{"formula": "orthorhombic Ba3Ti2SnO9", "sg": "Cmmm, no. 65", "xc": "rigid-ion Morse (force field)", "remark": "without LO-TO splitting", "highest-frequency Γ mode without LO–TO splitting [cm⁻¹]": 696}
{"formula": "TiRuPtSi2", "sg": "I-4m2", "case": "on the lattice of ZrRuPtSi2", "xc": "DFT (PBE)", "mean NN distance [Å]": 2.492, "mean bond length between the Ti site and its 16 nearest neighbours [Å]": 3.116}
{"formula": "monoclinic BiSbS3", "sg": "C2, no. 5", "xc": "hybrid DFT (HSE06)", "calculated minimum direct band gap [eV]": 2.264}
{"formula": "monoclinic Sc5AlN6", "sg": "Cm, no. 8", "case": "on the lattice of Ga5AlN6", "xc": "DFT (PBE)", "calculated VBM–CBM gap [eV]": 1.68}
{"formula": "monoclinic Nb4S3Se5", "sg": "Cm, no. 8", "xc": "PBE+D3(BJ)", "heat of formation [eV per atom]": -0.97}
{"formula": "cubic ETO", "case": "+1% biaxial strain in the (001) plane", "expt.": "unstrained EuTiO3 (I4/mcm): saturation moment per atom 1.386 μB (powder, in a saturating field, 1.3 K, saturation magnetisation above 1.4 T)", "xc": "DFT (PBEsol)", "total magnetic moment per atom [μB per atom]": 1.37}
{"formula": "Ag5CuSn2", "sg": "Pmm2", "xc": "LAK", "average DOS within approximately ±0.2 eV of the Fermi level [states/eV per atom]": 0.260}
{"formula": "rhombohedral Hf3NbC4", "sg": "R-3m, no. 166", "xc": "MACE-MPA-0 (machine-learned potential)", "heat of formation [eV per atom]": -0.92}
{"formula": "trigonal PrCrTeO6", "sg": "P-31c, no. 163", "xc": "PBE+U", "remark": "4f levels left out", "calculated band gap on the k-point mesh, which may exceed the true gap (0 if below 0.1 eV) [eV]": 2.70}
{"formula": "tetragonal Hf2SnSiO8", "sg": "I-4m2, no. 119", "case": "-1% biaxial strain in the (001) plane", "xc": "MACE-MPA-0 (machine-learned potential)", "mean atomic volume [A^3/atom]": 12.1}
{"formula": "tetragonal ScBa2NbO6", "sg": "P4/mmm, no. 123", "xc": "B3LYP", "calculated VBM–CBM gap [eV]": 2.05}
{"formula": "trigonal TiSeTe", "sg": "P3m1, no. 156", "xc": "PBE+D3(BJ)", "mean atomic volume [A^3/atom]": 23.0}